Calculated properties

Calculations on BaMg2SnGe [I4mm] with r²SCAN yield a net spin moment of 0.0 Bohr magnetons per atom.
Calculations on LiSrBi2Br [I4/mmm] with r²SCAN+rVV10 yield a planar-surface α<sub>s</sub> of 34 %, a −Re(ε)/Im(ε) at a wavelength of 633 nm of 5.79, a spectral reflectance at 633 nm of 70 %, a visible light transmittance of a film 10 nm thick of 81 % and a reflectance difference between polarizations at 633 nm of 74 points.
Calculations on BiPb<sub>3</sub> [#63] with r²SCAN yield a formation enthalpy of 0.0 eV/atom.
With r²SCAN, we obtain for CdOSc<sub>3</sub> [#221] a cell volume per atom of 17 Å3/atom.
Calculations on LiSe<sub>2</sub>Tl [#119] with r²SCAN, of the electrons alone, at long wavelengths yield a Δn of 0.205 and a refractive index of 2.900.
With HSE, we obtain for AlAu<sub>2</sub>GaHf<sub>2</sub> [#115] an ion-clamped dielectric constant of 17.26, a lowest optical phonon frequency at Γ of 89 cm-1 and a highest Γ-point phonon frequency including LO–TO splitting of 289 cm-1.
With r²SCAN+D4, we obtain for Cl<sub>8</sub>I<sub>3</sub>Sb [#2] (remark: without LO-TO splitting) a highest optical phonon frequency at Γ of 356 cm-1.
Calculations on Ge<sub>2</sub>Ho<sub>2</sub>In [#127] with a learned potential, quasi-harmonic to first order, on a structure that the potential relaxed and DFT didn't yield an α<sub>L</sub> (directional avg., 300 K, ML potential) of 15.6 ×10⁻⁶ K⁻¹, a MLIP-predicted mode-averaged Gruneisen parameter at T = 300 K of 1.87, a thermal pressure coefficient αK_T at 300 K (MLIP) of 3.41 MPa/K, a linear thermal expansion coefficient along the a axis at 300 K from a machine-learning potential of 20.3 ×10⁻⁶ K⁻¹, a b-axis CTE at 300 K (ML potential) of 20.3 ×10⁻⁶ K⁻¹ and a thermal expansion coefficient along the c axis at 300 K from a machine-learned potential of 6.2 ×10⁻⁶ K⁻¹.
With r²SCAN+rVV10, from the Fermi surface, we obtain for As<sub>2</sub>Ir<sub>2</sub>K [#139] an average plasma frequency of 3.48 eV.
With r²SCAN+rVV10, we obtain for C<sub>2</sub>N<sub>4</sub>Si [#224] a mass density of 1.23 g/cc, an energy above the lowest-energy combination of other phases of 259 meV/atom and a cohesive energy of 5.84 eV/atom.
Calculations on CsLuO<sub>2</sub> [#186] with r²SCAN yield a cell volume per atom of 18 Å3/atom.
With r²SCAN, we obtain for Pb(HCO<sub>2</sub>)<sub>2</sub> [#44] a cell volume per atom of 12 Å3/atom.
Calculations on Ga(NH2)I2 [P212121] with r²SCAN yield a cell volume per atom of 26 Å3/atom.
Calculations on AlGaLi [#107] with r²SCAN yield a mass density of 3.51 g/cc, a cohesive energy of 2.81 eV/atom and a density of states at the Fermi energy of 0.20 per eV per atom.
With r²SCAN with independent particles and HSE06's gap, at 589 nm, we obtain for AgF<sub>7</sub>Sn [#8] a birefringence Δn at 589 nm for a photon energy below the direct gap of 0.326 and a sub-direct-gap refractive index n(589 nm) of 1.76.
Calculations on NaAuTe [Pnma] with r²SCAN+rVV10 yield a computed E<sub>gap</sub> of 1.7 eV.
Calculations on 2H-I<sub>2</sub>Pb with r²SCAN+rVV10 yield an E<sub>B</sub> of the lowest-lying exciton with ionic screening included of 0.0546 eV, a phonon-screened radius of the lowest exciton of 12.7 Å, an upper phonon energy cutoff capturing nine-tenths of the lattice contribution to screening of 15 meV, a relative weakening of the lowest-lying exciton's binding by ionic polarisation of 50 % and a binding energy of the direct exciton normalized to the energy of the highest-lying polar phonon modes of 3.59.
With r²SCAN, we obtain for Ag<sub>2</sub>AuKO<sub>2</sub> [#72] a net spin moment of 0.0 Bohr magnetons per atom.
With GGA-PBEsol, we obtain for AsMg<sub>2</sub>Rh [#225] a cell volume per atom of 16 Å3/atom.
With an optimally tuned hybrid with spin-orbit coupling, we obtain for 3R-In<sub>2</sub>S<sub>4</sub>Zn a computed E<sub>gap</sub> of 1.5 eV. As measured, it has a band gap of 2.86 eV (single crystal, optical absorption at room temperature).
Calculations on CoMgO<sub>4</sub>Rh [#74] with r²SCAN yield a computed minimum vertical gap between the valence and conduction bands of 1.24 eV.
Calculations on PbAl2S4 [I4] with HSE yield a computed minimum vertical gap between the valence and conduction bands of 3.31 eV.
With r²SCAN+rVV10, we obtain for CsLiO<sub>4</sub>TlV [#36] a cell volume per atom of 18 Å3/atom.
Calculations on Hf<sub>2</sub>Nb<sub>3</sub> [#139] with GGA-PBE yield a formation enthalpy of 0.1 eV/atom.